formula & space group & system & theory & remark & result & measured \\
\hline
Y2GaAg & Fm-3m & - & WC & - & mean atomic volume 23 Å3/atom & - \\
PdSiS$_{3}$ & C2/m, #12 & under uniaxial strain of -2.25% in the [010] direction & rVV10 & - & mean atomic volume 21 Å3/atom & - \\
CdZn3Se4 & P-4m2 & +1.5% biaxial strain in the (110) plane, other dimensions held & Stillinger-Weber (force field) & - & lowest optical phonon frequency at Γ (imaginary shown as negative) 66.18 1/cm & - \\
ordered Cd$_{0.25}$Hg$_{0.25}$Zn$_{0.5}$Te & R3m, #160 & - & HISS & - & calculated minimum direct band gap 1.376 eV & - \\
TlGaSSe & C2/m & -3% uniaxial strain along [100] & rVV10 & without LO-TO splitting & maximum zone-center phonon frequency (no LO-TO splitting) 297 1/cm & - \\
ordered Cd$_{0.5}$Zn$_{0.5}$S$_{0.75}$Se$_{0.25}$ & Pm, #6 & - & AM05 & - & calculated minimum direct band gap 1.323 eV & - \\
CuInSe2 & P-4m2 & - & r2SCAN meta-GGA & - & Voigt–Reuss–Hill shear modulus 22.77 GPa; Hill-averaged Young's modulus 60.77 GPa; energy difference ΔE with respect to the I$\bar{4}$2d phase 2.33 meV per atom; ν$_{H}$ 0.335; polycrystalline P-wave velocity 4.017 km/s; transverse sound velocity v$_{t}$ of the polycrystalline aggregate 2.003 km/s & CuInSe2 (I-42d): shear modulus 21.81 GPa (polycrystal, 295 K, from pulse-echo speeds of sound), Young's modulus 58.94 GPa (polycrystal, 295 K, from pulse-echo speeds of sound), Poisson's ratio 0.35 (polycrystal, 295 K, from pulse-echo speeds of sound), longitudinal speed of sound 4.143 km/s (polycrystal, 295 K, ultrasonic pulse-echo), transverse speed of sound 1.982 km/s (polycrystal, 295 K, ultrasonic pulse-echo) \\
cesium rubidium iridium telluride CsRb$_{2}$Ir$_{3}$Te$_{6}$ & Cm, #8 & - & HSE06 hybrid DFT & - & formation energy -0.7 eV/atom & - \\